With PBE, we obtain for TaSi3C4 (space group Cm) (+1% biaxial strain in the (100) plane) a volume of 11 Å³/atom. Calculations on TiNiAl$_{2}$ (space group Pmc2$_{1}$, #26) with EAM (force field) yield a volume of 16 Å³/atom. With LDA, we obtain for Ta$_{3}$VO$_{10}$ (space group Pm, #6) (at 6 GPa) a volume of 12 Å³/atom. With PET-OMat-S (machine-learned potential), we obtain for RhGe (space group Pm-3m, #221) a volume of 15 Å³/atom. In experiments on RhGe (Pnma), the volume is 15.01 Å³/atom (diffraction). Calculations on In2S3 (space group R-3c) with PBEsol yield a volume of 22 Å³/atom. Experiment gives it a volume of 21.83 Å³/atom (diffraction). Calculations on Cu6InBi (space group Pmm2) with PET-MAD-S 1.6 (machine-learned potential) yield a volume of 15 Å³/atom. With r²SCAN, we obtain for Mg$_{2}$Pb$_{2}$SeTe$_{3}$ (space group Fmm2, #42) a volume of 38 Å³/atom. Calculations on geikielite (MgTiO$_{3}$) (space group R-3, #148) with PET-OMAD-S (machine-learned potential) yield a volume of 10 Å³/atom. Measurements on MgTiO3 (R-3) find a volume of 10.25 Å³/atom (diffraction). With PBEsol, we obtain for Ca$_{3}$BiPO$_{8}$ (space group R3m, #160) a volume of 14 Å³/atom. With PET-OMat-S (machine-learned potential), we obtain for K$_{3}$Na$_{3}$Cu$_{6}$As$_{4}$ (space group Cm, #8) a volume of 23 Å³/atom. With optB88-vdW, we obtain for Ga2TeSe (space group P-3m1) (-3.6% uniaxial strain along [0001]) a volume of 28 Å³/atom. Calculations on Pb$_{2}$Hg$_{2}$Se$_{3}$Te (space group Pm, #6) with PBEsol yield a volume of 31 Å³/atom.